- Zr10C9 (space group C2/c): r2SCAN bulk modulus 207 GPa
- IrAl (space group P213): r2SCAN energy of formation -0.86 eV/atom; vs experiment: IrAl (Pm-3m): formation enthalpy = -185.5 kJ/mol (powder, direct synthesis calorimetry)
- Nd2Te5 (space group Cmcm): r²SCAN+rVV10 (remark: 4f levels left out) calculated band gap 0.00 eV
- Ca<sub>3</sub>Cd<sub>2</sub>As<sub>2</sub>Se<sub>2</sub> (space group #166): HSE06 calculated least direct gap 1.96 eV